DFT results

G0W0 from PBE run on indium phosphide, using the r2SCAN-rVV10 relaxed structure finished: calculated min. direct gap = 1.21 eV [measured: band gap 1.34 eV (zinc blende, 300 K)]
mBJ run on B3 beryllium selenide, structure relaxed at the r²SCAN level finished: calculated min. direct gap = 5.42 eV [measured: smallest direct gap 5.5 eV (zincblende, direct gap at zone centre)]
PBE0 run on P-phase sodium niobate (space group #57) finished: calculated min. direct gap = 4.67 eV [measured: smallest direct gap 4.45 eV (295 K, spectroscopic ellipsometry)]
GLLB-SC run on Rb2CuVS4 (space group #70), using the r2SCAN-rVV10 relaxed structure finished: calculated min. direct gap = 2.47 eV
hybrid DFT (HSE06) run on cesium tin(IV) iodide double perovskite finished: calculated min. direct gap = 1.17 eV
DFT (PBEsol) run on beta-CdTeO3 (space group Pnma) finished: calculated min. direct gap = 2.64 eV
HSE06+D3 run on monoclinic gallium oxide finished: calculated min. direct gap = 4.35 eV [measured: smallest direct gap 4.9 eV (β, ARPES)]
r2SCAN, corrected for spin-orbit coupling run on TeI4 (space group I41/amd) finished: calculated min. direct gap = 1.65 eV